[r2SCAN] Cl3K2Na (P-3m1): magnetization M = 0.0 μB/atom
[r2SCAN] Ba2MgMoO6 (Fm-3m): average volume per atom = 13 Å^3/atom
[RPA, on RPBE's structures] AlNd2Ni2 (Immm), (001)-oriented surface: ΔE_ads of CO at the RPA level = -1.01 eV
[r2SCAN] Ca4GeN4 (P21/c): theoretical band gap E_g = 1.8 eV
[HSE06] Ag2CdS4Si (Pc): theoretical band gap E_g = 2.6 eV; vs experiment: Ag2CdS4Si (Pmn21): band gap = 2.56 eV (powder, diffuse reflectance)
[r2SCAN] Mg5Pd6Sc (P2/m), (001)-oriented surface (remark: on (001), S next to Mg, H to Pd): energy barrier for H2S dissociation from the molecularly adsorbed state (r²SCAN) = 0.12 eV, E_TS for H2S dissociation in r2SCAN = -0.247 eV
[the study of doping limits (r2SCAN+rVV10, against HSE06's band edges)] InSe3Si (R-3): p-type doping limit relative to the valence band maximum = 0.22 eV, n-type Fermi-level pinning position below the conduction band edge = -0.404 eV
[r2SCAN] HfIrZr (Fmmm), (301)-oriented surface: electron work function = 3.9 eV
[HSE06] BGa3N4 (Cm): theoretical band gap E_g = 3.6 eV
[r2SCAN] Ir7O48Sr24Zn (P-1): shear modulus of elasticity = 44 GPa, E-modulus = 115 GPa
[r2SCAN] Nb2O4Sr (Pbcm), (001)-oriented surface: E_vac − E_VBM = 2.4 eV
[r2SCAN] S4SiSr2 (P21/m): high-frequency dielectric constant ε_∞ (r2SCAN) = 4.37
[r2SCAN+rVV10] Se4Ta (C2/c): heat of formation = -0.6 eV atom⁻¹
[r2SCAN] Hf3MgN4 (C2/m): crystallographic density D_x = 11.30 g/cm^3, formation energy ΔE_cp relative to the most competing phases = 34 meV per atom, atomisation energy per atom = 6.79 eV atom⁻¹, N(E_F) = 0.20 per eV per atom
[r2SCAN] Al10Fe2U (Cmcm), (100)-oriented surface: specific surface energy = 1.3 J/m²
[r2SCAN+rVV10] Nb2Ir (P42/mnm): average volume per atom = 17 Å^3/atom